When h-boron nitride (-1% biaxial strain in the (0001) plane) is calculated with GW (G0W0 from PBE), the computed smallest direct gap is 5.255 eV. As measured, BN (hexagonal (h-BN), P63/mmc) has a smallest direct gap of 6.45 eV (film, doped, 300 K, photocurrent excitation spectroscopy).
We ran TPSS on 4H-germanium in #194 (+2.4% biaxial strain in the (0001) plane) (remark: doubtful) and found that its energy relative to the unstrained cell is 11.65 meV/atom.
When TaSbSe$_{5}$ in #10 is calculated with PBE, the density of states within about 0.4 eV of the Fermi level is 0.435 states/eV per atom.
We ran PET-OMat-S (machine-learned potential) on HfAl in #187 (+2% uniaxial strain along [1-100], other dimensions held) and found that its energy relative to the unstrained cell is 3.149 meV/atom and its uniaxial stress, positive in tension is 2.551 GPa.
We ran PBE on Ni₂AsBr in P-6m2 and found that its volume is 16.8 Å³/atom.
When ScGaP$_{2}$ in #156 is calculated with RPBE, the mean electron mass is 0.82 m_e.
We ran PET-OMAD-S (machine-learned potential) on ordered Si$_{0.5}$Ge$_{0.5}$ in #166 and found that its volume is 21.2 Å³/atom.
We ran PBE on SiGe5N8 in Pm (+1.6% biaxial strain in the (001) plane, other dimensions held) and found that its computed smallest direct gap is 1.825 eV.
We ran SevenNet-0 (machine-learned potential) on Li2PtC2 in P-3m1 and found that its bulk modulus is 62 GPa.
When ordered Hf$_{0.5}$Zr$_{0.5}$N in #123 (+3% biaxial strain in the (001) plane) is calculated with PBEsol, the computed band gap is 0.00 eV.
When Lu$_{2}$TiCoO$_{6}$ in #225 is calculated with SevenNet-l3i5 (machine-learned potential), the lowest optical phonon at the zone centre (negative if imaginary) is -365.5 cm⁻¹.
We ran MEAM (force field) on B1 aluminium nitride (-1.5% biaxial strain in the (110) plane) (remark: without LO-TO splitting) and found that its top optical phonon is 532 cm-1. As measured, AlN (F-43m) has a highest zone-centre phonon of 646 cm⁻¹ (film, infrared spectroscopic ellipsometry).
When WSiO$_{4}$ in #216 (at 1.5 GPa) is calculated with SCAN, the density of states within about 0.2 eV of the Fermi level is 0.839 states/eV per atom.
When beta-LiAsSe$_{2}$ is calculated with r²SCAN, the shortest distance from Li to another atom is 2.772 Å.
We ran MACE-MPA-0 (machine-learned potential) on ordered Al$_{0.5}$Ga$_{0.5}$P$_{0.5}$Sb$_{0.5}$ in #6 (remark: without LO-TO splitting) and found that its top optical phonon is 401 cm-1.
When InGa3O6 in Cm (-2% uniaxial strain along [100]) is calculated with GFN1-xTB (tight binding), the volume is 11.8 Å³/atom.
We ran PBEsol on Nb$_{3}$VSe$_{4}$Te$_{4}$ in #156 (+1% biaxial strain in the (10-10) plane) and found that its largest spin moment on one atom is 0.772 μB.
When CoZnO$_{2}$ in #115 is calculated with r²SCAN, the computed band gap is 0.18 eV.
We ran WC on HfWSi in #216 and found that its density of states within about 0.2 eV of the Fermi level is 0.879 states/eV per atom and its mean Fermi velocity is 2.166 10⁵ m/s.
We ran Stillinger-Weber (force field) on Cd2Zn2S3Se in Pmm2 and found that its bulk modulus is 70 GPa.
When ordered Cd$_{0.5}$Zn$_{0.5}$S$_{0.5}$Se$_{0.5}$ in #8 (-3% biaxial strain in the (010) plane) is calculated with HSE06@PBE, the computed band gap is 2.07 eV. As measured, Cd0.5Zn0.5S0.5Se0.5 (wurtzite, P63mc) has a band gap of 2.43 eV (film, 300 K, optical transmission).
When ZrWO$_{5}$ in #38 is calculated with SevenNet-0 (machine-learned potential), the lowest optical phonon at the zone centre (negative if imaginary) is -95.93 cm⁻¹.
We ran r²SCAN on rock-salt vanadium(IV) carbide in #225 and found that its lattice constant a is 4.148 Å, its density is 5.858 g/cm³ and its mean distance to the nearest neighbour is 2.074 Å. Measurements on VC (Fm-3m) find a = 4.16 Å and a density of 5.8 g/cm³ (given as specific gravity).
When Ta$_{3}$Mo$_{3}$C$_{4}$ in #156 (-0.8% biaxial strain in the (0001) plane) is calculated with LDA, the density of states within about 0.4 eV of the Fermi level is 0.479 states/eV per atom.